formula	space group	system	functional	remark	result	observed
RbCrF6	R-3	-3.6% biaxial strain in the (0001) plane, other dimensions held	MACE-MPA-0 (machine-learned potential)	without LO-TO splitting	highest-frequency Γ mode without LO–TO splitting 573 cm-1	-
rhombohedral Al5As4Sb	R3m	-	GFN1-xTB (tight binding)	without LO-TO splitting	highest-frequency Γ mode without LO–TO splitting 407 cm-1	-
tetragonal ScNi2P2	I4/mmm	-	r2SCAN	-	ρ_0 × λ (∥ c) 13.95 10⁻¹⁶ Ω m²	-
orthorhombic K3AlP2	Ibam	+2.4% biaxial strain in the (001) plane	r2SCAN+D4	-	volume per atom 29.6 Å³/atom	unstrained K3AlP2 (P-1): volume 29.67 Å³/atom (diffraction)
orthorhombic InPS3	Immm	-	PBEsol	-	transverse acoustic velocity v_T in polycrystalline form 1.898 km s⁻¹; θ_D^el 221.5 K	-
tetragonal CdSe (cadmium selenide)	I4/m	-	HSE06	-	calculated smallest direct gap 1.660 eV	CdSe (P63mc): band gap 1.73 eV (bulk)
tetragonal YAu5As	P4/mmm	-	PBEsol	-	electronic DOS in a window of about ±0.2 eV centered on the Fermi energy 0.427 states/eV per atom; isotropic shear modulus μ (Hill approximation) 13.99 GPa; VRH Young's modulus 40.33 GPa; C11 128.2 GPa; C12 109.7 GPa; C13 106.6 GPa	-
monoclinic LiHSe (lithium hydrogen selenide)	Cc	-0.8% uniaxial strain along [001]	HSE06	-	volume per atom 18.3 Å³/atom	-